Computed values

According to GW (G₀W₀@PBE), rock-salt SrTe has a calculated energy gap of 2.88 eV. Experimentally, it has a smallest direct gap of 3.6 eV (optical spectroscopy).
At the DFT-LDA level, hexagonal CdTe ((0001) plane strained biaxially by -3%) shows a directionally averaged hole effective mass (harmonic mean) of 0.156 mₑ, a strain energy per atom of 14.98 meV/atom and a mean in-plane normal stress in the tension-positive convention of -2.442 GPa. As measured, unstrained CdTe (zincblende, F-43m) has a hole mass of 0.66 m_e (77 K).
At the r²SCAN level, trigonal Au2CuInSn [P3m1] ((11-20) plane strained biaxially by -1.5%) shows an out-of-plane strain normal to (11-20) of 2.301 %.
According to GGA-PBE, rhombohedral TaTiSi2 [R-3m] ((0001) plane strained biaxially by -3%) has a DOS within ~0.2 eV of E_F of 0.544 states/eV per atom and an average band velocity magnitude at E_F of 4.331 10⁵ m/s.
At the rev-vdW-DF2 level, orthorhombic Ti3Nb [Amm2] (remark: doubtful: it relaxed to a cell whose proportions differ from the given one's by over 8%) shows a V/N of 17.2 Å^3/atom.
According to PET-OMAD-S+D3(BJ) (machine-learned potential), orthorhombic InSc2Al3N6 [Amm2] has an incompressibility of 237 GPa.
According to GGA-PBEsol, vacancy-ordered double perovskite Cs2PtI6 ((111) plane strained biaxially by +0.8%) (remark: doubtful) has a directionally averaged hole effective mass (harmonic mean) of 0.779 mₑ.
At the GGA-PBEsol level, GeO2 [I4/mmm] shows a ΔH_f of -1.59 eV atom⁻¹. Experimentally, GeO2 (phase not stated) has a formation enthalpy of -580 kJ/mol (298 K).
At the Stillinger-Weber (force field) level, Zn4SSe3 [Pm] shows a V/N of 22.1 Å^3/atom.
According to LAK, trigonal CrTiNbN3 [P-3m1] has a magnetic moment per atom of 0.38 μ_B/atom.
According to GGA-PBEsol, cubic Ti3YN [Pm-3m] has a calculated energy gap of 0.00 eV.
According to GGA-PBEsol, Hf2TiN3 [P-3m1] has a DOS within ~0.2 eV of E_F of 0.352 states/eV per atom.